Simulation summary

r2SCAN run on Ca2Cr2O5 (space group P4/mmm) (remark: not the ground state) finished: formation enthalpy = -2.61 eV per atom
SevenNet-0 (machine-learned potential) run on Pt5Au3 (space group R-3m) finished: formation enthalpy = 0.06 eV per atom
r2SCAN run on B7P3As2Sb2 (space group No. 160) finished: formation enthalpy = -0.03 eV per atom
r2SCAN run on BaRh2Sn (space group No. 166) finished: formation enthalpy = -0.50 eV per atom
r2SCAN+SOC run on ordered InP0.875Sb0.125 (space group No. 115) finished: formation enthalpy = -0.34 eV per atom
LAK run on Sc4ZnC2Pb (space group P-6m2) (remark: doubtful: it includes the strain energy of another functional's geometry) finished: formation enthalpy = -0.51 eV per atom
LDA run on Pd2CuSn (space group No. 47) (remark: doubtful: it includes the strain energy of another functional's geometry) finished: formation enthalpy = -0.34 eV per atom
MACE-MPA-0 (machine-learned potential) run on DyLi2Pb (space group No. 225) finished: formation enthalpy = -0.28 eV per atom
HSE06 run on Ni2HfGe2 (space group No. 139) (remark: doubtful: it includes the strain energy of another functional's geometry) finished: formation enthalpy = -0.54 eV per atom
r2SCAN run on La2Co (space group No. 166) finished: formation enthalpy = 0.03 eV per atom
WC run on cesium cyanide (space group No. 59) finished: formation enthalpy = -0.26 eV per atom [measured: CsCN (Pm-3m): formation enthalpy -121 kJ/mol (298.15 K)]
HSE06+D3(BJ) run on tantalum disulfide (space group No. 166) finished: formation enthalpy = -1.25 eV per atom [measured: TaS2 (P63/mmc): formation enthalpy -354 kJ/mol (powder, Kubaschewski's thermochemical tables)]
rSCAN run on La2RuAlO6 (space group No. 148) (remark: doubtful: it includes the strain energy of another functional's geometry) finished: formation enthalpy = -3.04 eV per atom
rSCAN run on Mg2SnO3 (space group No. 10) (remark: doubtful: it includes the strain energy of another functional's geometry) finished: formation enthalpy = -2.05 eV per atom
LDA run on Ba3CaRu2S9 (space group No. 164) finished: formation enthalpy = -1.32 eV per atom
LDA run on CaMgZn2Al2 (space group No. 164) (remark: doubtful: it includes the strain energy of another functional's geometry) finished: formation enthalpy = -0.18 eV per atom
rVV10 run on Hf6CoSe2 (space group No. 189) finished: formation enthalpy = -0.53 eV per atom
PET-OMat-S (machine-learned potential) run on SrRh2Ga2 (space group No. 70) finished: formation enthalpy = -0.68 eV per atom
r2SCAN run on CoAuCu4Sn6 (space group P-3m1) finished: formation enthalpy = 0.01 eV per atom
BLYP run on Cd3SeTe2 (space group P-3m1) finished: formation enthalpy = -0.36 eV per atom
HSE06 run on Ga2B2N3As (space group P3m1) (remark: doubtful: it includes the strain energy of another functional's geometry) finished: formation enthalpy = -0.18 eV per atom
HSE06 run on Rh3Au5 (space group No. 119) (remark: doubtful: it includes the strain energy of another functional's geometry) finished: formation enthalpy = 0.19 eV per atom
MACE-MPA-0 (machine-learned potential) run on ScTaCoZn (space group No. 99) finished: formation enthalpy = -0.17 eV per atom
PET-OMAD-S (machine-learned potential) run on Au3AsS4 (space group I-42m) finished: formation enthalpy = 0.12 eV per atom
PBEsol run on CdZr3O (space group Cmcm) finished: formation enthalpy = -1.20 eV per atom
r2SCAN run on Y5HfN6 (space group No. 12) finished: formation enthalpy = -1.99 eV per atom
PBEsol run on CsGaBr6 (space group No. 1) finished: formation enthalpy = -1.09 eV per atom
AM05 run on BaRhO6I (space group No. 149) (remark: doubtful: it includes the strain energy of another functional's geometry) finished: formation enthalpy = -1.16 eV per atom
r2SCAN+SOC run on LaPd5 (space group No. 216) finished: formation enthalpy = -0.53 eV per atom
revTPSS run on strontium orthoplumbate (space group No. 139) finished: formation enthalpy = -2.04 eV per atom [measured: Sr2PbO4 (Pbam): formation enthalpy -1565 kJ/mol (powder, 298.15 K, isoperibol solution calorimetry in 6M HCl)]
HSE06+D3(BJ) run on Pd3Nb2S8 (space group No. 164) finished: formation enthalpy = -0.73 eV per atom
PET-MAD-S 1.6 (machine-learned potential) run on Hf2VB6 (space group No. 191) finished: formation enthalpy = -0.96 eV per atom